Formula & Space group & System & Theory & Computed band gap [eV] & measured \\
\hline
Sc2AlSi2 & P4/mbm & - & HSE06 & 0.00 & - \\
hexagonal zinc telluride & P6$_{3}$mc & +0.75% biaxial strain in the (10-10) plane & HSEsol & 2.03 & ZnTe (P63mc): band gap 2.3 eV (nanostructure, micro-photoluminescence of single nanowires at room temperature) \\
BAl4As4Sb & I-4m2 & +4.5% shear strain between [100] and [001] & LDA & 0.39 & - \\
Zr$_{4}$PdAg & P4/mmm & - & SOGGA & 0.00 & - \\